β-BBO | rev-vdW-DF2 | calculated band gap E_g 4.90 eV; vs experiment: optical gap = 6.43 eV
MnCo2In3 (P4/mmm) | DFT (LDA) | calculated band gap E_g 0.00 eV
monoclinic ordered FeAl1.5Ga0.5 (C2), on the lattice of Ru2Al3Ga | TPSS (remark: doubtful: the gap is so narrow that the bands may be crossed or inverted) | calculated band gap E_g 0.12 eV
hexagonal ZrPtAl (P-62m) | HSE12s+SOC | calculated band gap E_g 0.00 eV
Hg7Se6Te (R3m), at 1.5 GPa | hybrid DFT (HSE06) | calculated band gap E_g 0.00 eV
trigonal TiSn2NbS8 (P3m1) | HSE06+D3(BJ) | calculated band gap E_g 0.00 eV
tetragonal SNF (P-421c) | HSE06+D3(BJ) (remark: doubtful: differences from other cells or methods may come from unequal k-meshes, smearings or other settings) | calculated band gap E_g 4.78 eV
monoclinic Rb2BaZn2S4 (C2/m) | hybrid DFT (HSE06) | calculated band gap E_g 3.14 eV
Sr3Ag2Zn2As4 (P-3m1), on the lattice of Sr3Ag2Zn2P4 | hybrid DFT (HSE06) | calculated band gap E_g 0.00 eV
orthorhombic Ti3Rh2Cu2Al (Pmm2), +1.6% biaxial strain in the (001) plane | DFT (LDA) | calculated band gap E_g 0.00 eV
rhombohedral Mn3Pt2Fe3 (R-3m), at 4.5 GPa | DFT (PBEsol) (remark: not the ground state) | calculated band gap E_g 0.00 eV
Li3LaAs2 (P-3m1) | evGW0@r2SCAN | calculated band gap E_g 0.74 eV
monoclinic InSbF6 (C2/m) | B3LYP (remark: doubtful: the cell may not be fully relaxed) | calculated band gap E_g 4.57 eV
triclinic Pt6Cu8SnPb (P-1), -1.5% biaxial strain in the (001) plane | hybrid DFT (HSE06) | calculated band gap E_g 0.00 eV
rhombohedral NaCu3Se2 (R-3m), on the lattice of NaCu3Te2 | hybrid DFT (HSE06) | calculated band gap E_g 0.63 eV
tetragonal TiCuAl2 (P4/mmm), on the lattice of TiPtAl2 | mBEEF | calculated band gap E_g 0.00 eV
monoclinic ordered W0.5Mo0.5S0.5Se1.5 (C2/m) | HSE06+D3(BJ) | calculated band gap E_g 1.34 eV
monoclinic Au2CdSiS3Se (Cm) | DFT (PBEsol) | calculated band gap E_g 0.55 eV
In12C2P3N (P1), +2.4% biaxial strain in the (001) plane | hybrid DFT (HSE06) | calculated band gap E_g 0.00 eV
orthorhombic ordered NiGe0.5Si0.5 (Pmc21), +1.6% uniaxial strain along [100], other dimensions held | DFT (r2SCAN) | calculated band gap E_g 0.00 eV
Y2CoNi3Si4 (P-4m2), +0.5% biaxial strain in the (100) plane | DFT (r2SCAN) | calculated band gap E_g 0.00 eV
monoclinic Rh3Ni4 (C2/m) | mBEEF | calculated band gap E_g 0.00 eV
tetragonal Ag2PbSiO4 (I-4), at 12 GPa | PBE0 | calculated band gap E_g 3.15 eV
trigonal Pd2AuTe6 (P-31m), P-31m order with 33% unlike pairs | HISS | calculated band gap E_g 0.00 eV
tetragonal Au2CuIn (I4/mmm) | rSCAN | calculated band gap E_g 0.00 eV
rhombohedral Au2SnSb (R-3m) | DFT (r2SCAN) | calculated band gap E_g 0.00 eV
rhombohedral MgSnC2N4 (R-3m) | GW (G0W0 from r2SCAN) | calculated band gap E_g 3.11 eV
hexagonal Ti6HfAl (P-6m2) | WC | calculated band gap E_g 0.00 eV
Ti9O17 (P-1), -2% biaxial strain in the (010) plane | hybrid DFT (HSE06) (remark: doubtful: the cell isn't fully relaxed) | calculated band gap E_g 0.00 eV
BaCdAsF (P4/nmm), +1.5% uniaxial strain along [001] | GW (G0W0 from HSE06) | calculated band gap E_g 2.02 eV
Zr2AgAuCd4 (Amm2) | SOGGA | calculated band gap E_g 0.00 eV
rhombohedral AuNbN2 (R-3m) | hybrid DFT (HSE06) | calculated band gap E_g 0.75 eV